Within r²SCAN+rVV10, C18H11F5 (P-1, No. 2) is found to have a V/N of 10 A^3/atom. When SrV2O(PO4)2 (Pnma) is measured, the volume is 12.43 Å³/atom (diffraction). Within r²SCAN+U, SrV2O(PO4)2 (Pnma, No. 62) is found to have a V/N of 13 A^3/atom. Ba6Au2AsI3 (C2/m, No. 12) was studied in r²SCAN+rVV10, where its V/N equals 41 A^3/atom. Within r²SCAN, LaY2Ir7Cu2 (R-3m) is found to have a V/N of 17 A^3/atom. Within r²SCAN, Ba2Rh3InSn4 (P-4m2) is found to have a V/N of 25 A^3/atom. Experiment gives Ca2(BO3)Cl (P21/c) a volume of 14.96 Å³/atom (diffraction). Ca2(BO3)Cl (P21/c, No. 14) was studied in r²SCAN, where its V/N equals 15 A^3/atom. Sr2Cu3Si (Pmm2) was studied in r²SCAN, where its V/N equals 23 A^3/atom. Within r²SCAN, Zr5CrSb2 (I4/mcm, No. 140) is found to have a V/N of 22 A^3/atom. Within r²SCAN, Sc4HfAl5 (P4/mmm, No. 123) is found to have a V/N of 19 A^3/atom. Ca2Y5Fe2 (Cmce, No. 64) was studied in r²SCAN, where its V/N equals 31 A^3/atom. Within r²SCAN, Cu12AuGa3 (P4/mmm, No. 123) is found to have a V/N of 12 A^3/atom. ScPa3N6 (Cmc21, No. 36) was studied in r²SCAN, where its V/N equals 14 A^3/atom. When CuCoO2 (R-3m) is measured, the volume is 10.05 Å³/atom (diffraction). CuCoO2 delafossite was studied in r²SCAN+U, where its V/N equals 10 A^3/atom. Ce5Ru3Al2 (R3, No. 146) was studied in r²SCAN, where its V/N equals 23 A^3/atom. La2ZnInSe5 (Cmc21) was studied in r²SCAN+rVV10, where its V/N equals 25 A^3/atom. Experiment gives C12H28N4O2P2 (P-1) a volume of 9.15 Å³/atom (diffraction). C12H28N4O2P2 (P-1, No. 2) was studied in r²SCAN+rVV10, where its V/N equals 8 A^3/atom. Cu2PuS3 (P21/m, No. 11) was studied in r²SCAN+rVV10, where its V/N equals 19 A^3/atom. Within r²SCAN, NaIF4 (I4/mcm) is found to have a V/N of 16 A^3/atom. Within r²SCAN, La4IrPt2 (C2/m) is found to have a V/N of 30 A^3/atom. NiRu4Ir (Amm2, No. 38) was studied in r²SCAN, where its V/N equals 13 A^3/atom. Cs2KAt3 (P-3m1, No. 164) was studied in r²SCAN+rVV10, where its V/N equals 55 A^3/atom. Within r²SCAN, NaHgF4 (C2/m, No. 12) is found to have a V/N of 14 A^3/atom. Tl3UI7 (P1, No. 1) was studied in r²SCAN+U, where its V/N equals 48 A^3/atom. LaNi4ZnGa2 (R-3m, No. 166) was studied in r²SCAN, where its V/N equals 15 A^3/atom.